At the TPSS level, wurtzite zinc telluride in P6_3mc, hexagonal shows a calculated band gap of 1.4 eV. When ZnTe (P63mc) is measured, the band gap is 2.3 eV (nanostructure, micro-photoluminescence of single nanowires at room temperature). According to DFT-PBEsol, Ag3LiS2 in Ibam, orthorhombic (uniaxial strain ε = -1.5% along [100]) has a volume of 21 Å³ per atom. According to DFT-PBEsol, Co3Ni4Cu3 in P3m1, trigonal (-2% (0001) biaxial strain) has a density of states within about 0.2 eV of the Fermi level of 0.908 states/eV per atom, a spin polarisation near the Fermi level of -55.53 %, a largest spin moment on one atom of 1.701 μB, an energy relative to the unstrained cell of 12.50 meV/atom and a mean in-plane stress, positive in tension of -9.736 GPa. At the PET-MAD-S 1.6 (machine-learned potential) level, TaNbC2 in C2/m, monoclinic shows a volume of 11 Å³ per atom. At the DFT-PBEsol level, LiBiTi2O6 in R3 (+3% biaxial strain in the (0001) plane, other dimensions held) shows a mean electron mass of 0.96 electron masses. At the DFT-PBE level, bcc elemental iron (+3% (001) biaxial strain) shows a net moment of 2.3 μB per atom. As measured, unstrained Fe (bcc, Im-3m) has a saturation moment per atom of 2.219 μB. At the DFT-PBEsol level, hafnium(IV) silicate (HfSiO4) in Cmmm, orthorhombic shows a mean electron mass of 0.53 electron masses. According to DFT-PBE, TaInS2 in P63/mmc has a density of states within about 0.2 eV of the Fermi level of 0.383 states/eV per atom. At the HSE06@PBE level, ilmenite-type LiNbO3 in R-3 (at 4 GPa) shows a calculated smallest direct gap of 5.875 eV. Measurements on LiNbO3 (R3c) at ambient pressure find a smallest direct gap of 4.12 eV (optical absorption). According to MS2, wurtzite indium mononitride (-2% (10-10) biaxial strain) has an energy relative to the unstrained cell of 8.764 meV/atom and a mean in-plane stress, positive in tension of -4.287 GPa. At the spline MEAM (force field) level, hcp elemental tantalum in P6_3/mmc, hexagonal shows a volume of 19 Å³ per atom. Experimentally, Ta (P-421m) has a volume of 18.41 Å³/atom (diffraction). According to PET-OMat-S (machine-learned potential), Ga3Al2P3Sb2 in R3m, rhombohedral has an energy of formation of -0.3 eV per atom.